Calculations on MgZn5S5Te (P3m1) with MACE-MPA-0 (machine-learned potential) yield a volume of 22 Å³/atom.
Calculations on GeSi2C2Sn (Imm2) with PET-MAD-S 1.6 (machine-learned potential) yield a volume of 15 Å³/atom.
Calculations on BaSrTiSnO6 (I-4) with MACE-MPA-0 (machine-learned potential) yield a volume of 13 Å³/atom.
With GFN1-xTB (tight binding), we obtain for hexagonal diamond Si (P63/mmc) a volume of 22 Å³/atom. When Si (Fd-3m) is measured, the volume is 20.02 Å³/atom (298 K, diffraction).